Simulation summary

Within r2SCAN+D3(BJ)-ATM, trigonal Mg12Zn12S11ClSe12 (P3m1) (remark: doubtful: the moment doesn't fit the electron count, so bands are partly filled on this k-mesh) is found to have a largest spin moment on one atom of 0.020 μB. Within HSE, BaCuF4 (Cmc21) is found to have a largest spin moment on one atom of 0.842 μB. Within HSE, a Sn-for-Ga substitution (Sn_{Ga}) in tetragonal ordered In0.5Ga0.5Te (I4/mcm) (1 of 8 replaced) is found to have a largest spin moment on one atom of 0.129 μB. Within GGA-PBEsol, neutral antisite Au on the Se sublattice (Au_{Se}) in orthorhombic RbAuSe (Cmcm) (biaxially strained by +1.6% in the (100) plane, cell of 24 atoms) is found to have a largest spin moment on one atom of 0.165 μB. CrI2 (Cmc21) was studied in PBE+U, where its largest spin moment on one atom equals 3.808 μB. Experimentally, it has an ordered moment of 2.95 μB (for Cr, 8 K, time-of-flight neutron powder diffraction). A sheet of AlVTe4 (P2/m) (2 layers) was studied in LDA (remark: doubtful), where its largest spin moment on one atom equals 0.712 μB. Cu2FeSnS4 (Fmm2) was studied in GGA-PBE, where its largest spin moment on one atom equals 3.168 μB. Within r²SCAN, trigonal Cs2CoNiCl6 (P-3m1) is found to have a largest spin moment on one atom of 2.598 μB and an energy of mixing from CsNiCl3 and CsCoCl3 in the P63/mmc structure of -5.016 meV/atom.